## trigonal Ge1 O6 Pb1 Te1 (P312), (112̄0) slab, film thickness 5.1 Å
GGA-PBEsol results
VBM depth below vacuum: 6.65 eV

## Hf2MoSi2 (P4/mbm)
MACE-MPA-0 (machine-learned potential) results
bulk modulus B0: 177 GPa

## tetragonal K₂PtI₆ (potassium iodoplatinate) (P4/mnc), Te replacing I (5-fold site), 1 of 24 replaced
GGA-PBEsol results
remark: doubtful
mean distance between the dopant and the closest atom: 2.644 angstrom

## Mg2AgGaS4 (I-42m), Cl substituting for S, 1 in 16
HLE17 results
total spin magnetic moment of the cell: 0.994 Bohr magnetons
maximum spin magnetic moment on a single atom: 0.358 Bohr magnetons

## Mg2Cd2ZnS5 (Cm), (010) surface, 8.0 Å film
GGA-PBEsol results
electron affinity (EA): 3.83 eV

## trigonal Rb2 S4 Sc1 Y1 (P3̄m1), (112̄0) slab, film thickness 7.8 Å
HISS results
calculated lowest direct bandgap: 3.788 eV

## cubic Hf1 Mg1 Zn2 (Fm3̄m), Au replacing Zn, 1 of 16 replaced
GAM results
average DOS within approximately ±0.4 eV of the Fermi level: 0.344 states/eV per atom

## monoclinic Au2 F8 Mg1 (P2₁/c), Br replacing F (site 1 of 4), 1 of 32 replaced
DD-r2SCANH results
calculated width of the largest electronic gap close to EF: 5.153 eV
calculated occupied-unoccupied gap: 5.153 eV

## tetragonal K1 P2 Rh2 (I4/mmm)
PBEsol+DMFT results
highest long-lived on-site d-electron moment in the paramagnetic (PM) phase: 0.041 Bohr magnetons
maximum instantaneous local moment of a d shell: 1.216 Bohr magnetons
ratio of the quasiparticle effective mass to the band mass: 1.053

## monoclinic Nb1 S8 Se2 W4 (Cm)
SG4 results
remark: doubtful: it includes the strain energy of another functional's geometry
enthalpy of formation: -0.86 eV/atom

## monoclinic Al1 As2 In5 Sb4 (Pm), neutral In on the Sb site (site 1 of 4), 24-atom cell, chemical potentials of the pure elements
r2SCAN+D3(BJ)-ATM results
remark: doubtful
formation enthalpy: 1.61 eV

## cubic Cr1 Ni3 S4 (P4̄3m), Cl replacing S, 1 of 16 replaced
rMS-RPBEl results
average DOS within approximately ±0.4 eV of the Fermi level: 0.651 states/eV per atom
spin polarization near the Fermi level: -16.59 %
total spin magnetic moment of the cell: 4.392 Bohr magnetons
maximum spin magnetic moment on a single atom: 0.297 Bohr magnetons

## tetragonal Cu1 Ga1 N1 Sr1 (P4/nmm)
GGA-PBEsol results
remark: without LO-TO splitting
highest phonon wavenumber at q = 0 (without LO–TO splitting): 707 1/cm

## tetragonal In1 Ir2 Nb2 (P4/mbm)
r²SCAN results
lattice constant a: 7.707 angstrom
cell parameter along the c axis: 2.940 angstrom
volumetric mass density: 13.03 g/cc
average distance from each atom to its closest neighbor: 2.744 angstrom
shortest interatomic contact: 2.695 angstrom

## chalcopyrite InGaSb₂
r2SCAN+rVV10 results
remark: doubtful: it includes the strain energy of another functional's geometry
enthalpy of formation: -0.20 eV/atom

## Y2CuS2Te2O14 (P-1)
SevenNet-l3i5 (machine-learned potential) results
enthalpy of formation: -1.81 eV/atom

## trigonal Pt3 S2 Se2 Te2 (P3m1)
r2SCAN+D3(BJ) results
lattice constant a: 3.783 angstrom
cell parameter along the c axis: 15.39 angstrom

## trigonal Cs2 O6 Pd1 Te1 (P3̄m1), neutral Cs vacancy, 30 atoms/cell
r2SCAN+rVV10 results
total spin magnetic moment of the cell: 1 Bohr magnetons
maximum spin magnetic moment on a single atom: 0.073 Bohr magnetons

## orthorhombic Al2 Bi1 O8 Sb1 (Cmmm)
r²SCAN results
mh* (harmonic average over directions): 1.349 mₑ

## hexagonal Bi1 C2 Sc4 Zn1 (P6̄m2), (112̄0) slab, film thickness 5.0 Å
r²SCAN results
surface formation energy: 1.45 J/m²

## rhombohedral Ag1 Cl6 Li2 Tl1 (R3), Al replacing Tl, 1 of 4 replaced
PBEsol+D3 results
remark: doubtful: it includes the strain energy of another functional's geometry
substitution energy: -3.37 eV

## lithium tungsten oxide(IV), (100) slab, film thickness 9.8 Å
SevenNet-0+D3(BJ) (machine-learned potential) results
surface formation energy: 0.59 J/m²

## tetragonal Cr1 V3 (P4/mmm)
HISS results
average DOS within approximately ±0.4 eV of the Fermi level: 0.843 states/eV per atom

## cubic Cs2 F6 Na1 Ti1 (Fm3̄m)
SevenNet-l3i5 (machine-learned potential) results
average volume per atom: 17.6 Å³/atom
experimental value: Cs2 F6 Na1 Ti1 (P-3m1): volume = 17.47 Å³/atom (diffraction)

## cubic F6 Sc1 W1 (Fm3̄m), neutral W vacancy, 32-atom cell, chemical potentials of the pure elements
PET-MAD-S 1.6 (machine-learned potential) results
formation enthalpy: -0.36 eV

## orthorhombic Al1 Cu2 In1 Se4 (Fmm2)
GGA-PBEsol results
average volume per atom: 22.7 Å³/atom

## tetragonal Cu2 V3 (I4/mmm), Ni replacing Cu, 1 of 10 replaced
PET-OMat-S (machine-learned potential) results
substitution energy: -0.46 eV

## hexagonal Rh2 Y1 Zn3 (P6/mmm)
DFT-LDA results
average DOS within approximately ±0.4 eV of the Fermi level: 0.648 states/eV per atom

## La8RhGe5 (I-4), neutral N interstitial, 28-atom cell, from the pure elements
r²SCAN results
formation enthalpy: -1.80 eV

## rhombohedral KTaO₃ (potassium tantalum oxide) (R3̄), (112̄0) slab, film thickness 5.4 Å
TM results
calculated lowest direct bandgap: 4.055 eV
experimental value: bulk KTaO3 (Pm-3m): smallest direct gap = 4.35 eV (single crystal, spectroscopic ellipsometry)

## trigonal Ag1 Co2 (P3̄m1), (101̄0) slab, film thickness 4.5 Å
r²SCAN results
surface formation energy: 1.40 J/m²

## tetragonal Hf1 Pd2 Si2 (I4/mmm), (100) slab, film thickness 3.9 Å
WC results
average DOS within approximately ±0.2 eV of the Fermi level: 0.443 states/eV per atom